## AgTlS in Pnma
PET-MAD-S 1.6 (machine-learned potential) results
remark: doubtful: it relaxed to a cell whose proportions differ from the given one's by over 8%
atomic volume: 24.7 Å^3/atom

## CdHg$_3$As$_8$ in C222
r2SCAN results
atomic volume: 25.9 Å^3/atom

## In$_4$GaAsSb$_4$ in R3m
r2SCAN results
atomic volume: 32.6 Å^3/atom

## FeNiMn$_{12}$Pd$_2$ in Amm2
MACE-MPA-0 (machine-learned potential) results
atomic volume: 11.9 Å^3/atom

## platinum(II,IV) oxide (Pt$_3$O$_4$) in Pm$\bar{3}$n
PBEsol results
atomic volume: 12.4 Å^3/atom

## Sc$_4$Ru$_2$ZnGa in R$\bar{3}$m
PET-MAD-S 1.6 (machine-learned potential) results
atomic volume: 17.3 Å^3/atom

## SrSbAsO6 in P312
PBEsol results
atomic volume: 13.5 Å^3/atom

## VTiSi$_4$ in F222
PBEsol results
atomic volume: 13.2 Å^3/atom

## CsNa2CuO2 in Fmmm
PBEsol results
remark: doubtful: it relaxed to a cell whose proportions differ from the given one's by over 8%
atomic volume: 17.6 Å^3/atom

## Sr2Ni2Pd4Sn in C2
PBEsol results
atomic volume: 18.5 Å^3/atom

## zirconium molybdate (ZrMo$_2$O$_8$) in Pmn2$_1$
r2SCAN results
atomic volume: 18.1 Å^3/atom
measured: volume 17.87 Å³/atom (diffraction)

## Ba$_3$SrPt$_8$Ge$_2$Sb$_6$ in Fmm2
r2SCAN results
atomic volume: 23.2 Å^3/atom

## Ti4C2PSe in P-6m2
PBEsol results
atomic volume: 12.6 Å^3/atom

## rock-salt hafnium nitride
HISS results
atomic volume: 11.5 Å^3/atom
measured: volume 11.53 Å³/atom (diffraction)

## Nb$_3$PtS$_8$ in P$\bar{3}$m1
r²SCAN+D3(BJ) results
atomic volume: 19.6 Å^3/atom

## K2PtSe2 in C2/m
MS-PBEl results
atomic volume: 28.4 Å^3/atom

## NiTe in R3m
rVV10 results
atomic volume: 21.9 Å^3/atom
measured: NiTe (P63/mmc): volume 18.15 Å³/atom (diffraction)

## cadmium oxide (CdO) in P6$_3$/mmc
LDA results
atomic volume: 14.7 Å^3/atom
measured: CdO (Fm-3m): volume 12.95 Å³/atom (diffraction)

## Nb2NiGe2 in C2/m
PET-OMat-S (machine-learned potential) results
atomic volume: 15.5 Å^3/atom

## W$_2$TiSiC$_4$ in P3m1
PET-MAD-S 1.6 (machine-learned potential) results
atomic volume: 12.2 Å^3/atom

## SiAsS in P-1
HSE06+D3 results
atomic volume: 23.9 Å^3/atom

## Sc$_2$Zr$_3$Ni$_2$ in C2/m
PBEsol results
atomic volume: 19.1 Å^3/atom

## NbIr$_3$Al$_2$ in P4/mmm
GAM results
atomic volume: 14.4 Å^3/atom

## Co$_2$PtNi in I4/mmm
EAM (force field) results
atomic volume: 11.7 Å^3/atom